DFT results

MACE-MPA-0 (machine-learned potential) gives ThHg2 (P6_3/mmc) ((10-10) plane strained biaxially by -3.6%) a volume of 24.9 Å³ per atom. In experiments on unstrained ThHg2 (P63/mmc), the volume is 24.96 Å³/atom (diffraction).